Calculated properties

Q: What does r²SCAN give for CoPt$_4$SnSe$_{12}$ in C2/m?
A: The net moment is 0.00 μB per atom.

Q: What does r²SCAN give for K2CuBN2 in I4/mmm?
A: The net moment is 0.00 μB per atom.

Q: What does GGA-PBE give for TbAuGe in P6$_3$mc (remark: 4f moments left out)?
A: The net moment is 0.00 μB per atom.

Q: What does r2SCAN+rVV10 give for Co$_2$O$_2$(SO$_4$)·2H$_2$O in I$\bar{4}$?
A: The net moment is 0.00 μB per atom.

Task: estimate the r2SCAN+rVV10 result for CsDyMg2S4 in R-3m (remark: 4f moments left out).
Answer: net moment 0.00 μB per atom

Task: estimate the r²SCAN result for LiCaRh4B4 in F222.
Answer: net moment 0.00 μB per atom

Measurements on CrTe1.6 (alloy, C2/m) find a saturation moment per atom of 0.9231 μB (saturation magnetization).
Task: estimate the GGA-PBE result for monoclinic Cr5Te8 in C2/m.
Answer: net moment 1.10 μB per atom

Measurements on CoMnO3 (R-3) find a saturation moment per atom of 0.14 μB (ilmenite, approximate, per formula unit).
Q: What does r²SCAN give for ilmenite-type CoMnO$_3$?
A: The net moment is 0.00 μB per atom.

Q: What does r2SCANh give for RbNaMoO$_4$ in Cc?
A: The net moment is 0.00 μB per atom.

Q: What does r2SCAN+rVV10 give for CsInSe$_2$ in I$\bar{4}$m2?
A: The net moment is 0.00 μB per atom.

Task: estimate the r²SCAN result for SrCuF4 in Cmc21.
Answer: net moment 0.00 μB per atom

Experimentally, CoNi3 (Fm-3m) has a saturation moment per atom of 0.9 μB (extrapolated to 0 K and infinite field, magnetic induction).
Task: estimate the GGA-PBE result for CoNi$_3$ in P6$_3$/mmc.
Answer: net moment 0.94 μB per atom

Q: What does r²SCAN give for LiCu2S2 in P3m1?
A: The net moment is 0.00 μB per atom.

Q: What does r²SCAN give for KNpO$_4$ in I4mm?
A: The net moment is 0.00 μB per atom.

Task: estimate the r²SCAN result for Ca$_3$LuGeSi$_5$ in Amm2.
Answer: net moment 0.00 μB per atom

Q: What does r²SCAN give for Rb2Pt6Hg in P-3m1?
A: The net moment is 0.00 μB per atom.

Task: estimate the r2SCAN+rVV10 result for Ag3AuTe2 in P-1.
Answer: net moment 0.00 μB per atom

Q: What does r2SCAN+rVV10 give for CoS in F$\bar{4}$3m?
A: The net moment is 0.00 μB per atom.

Task: estimate the r2SCAN+U+rVV10 result for MgMnCl$_4$ in Fdd2.
Answer: net moment 0.00 μB per atom

Task: estimate the r²SCAN result for CsCu$_3$Te$_2$ in P$\bar{3}$m1.
Answer: net moment 0.00 μB per atom

Q: What does r²SCAN give for LaCu$_3$Ga$_4$O$_{12}$ in C2/m?
A: The net moment is 0.00 μB per atom.

Task: estimate the HSE result for Cs$_2$PoF$_6$ in C2/m.
Answer: net moment 0.00 μB per atom

Q: What does r²SCAN give for YScF$_6$ in P$\bar{1}$?
A: The net moment is 0.00 μB per atom.

Q: What does r2SCAN+rVV10 give for Bi$_2$Sn$_5$I$_{10}$ in R$\bar{3}$m?
A: The net moment is 0.00 μB per atom.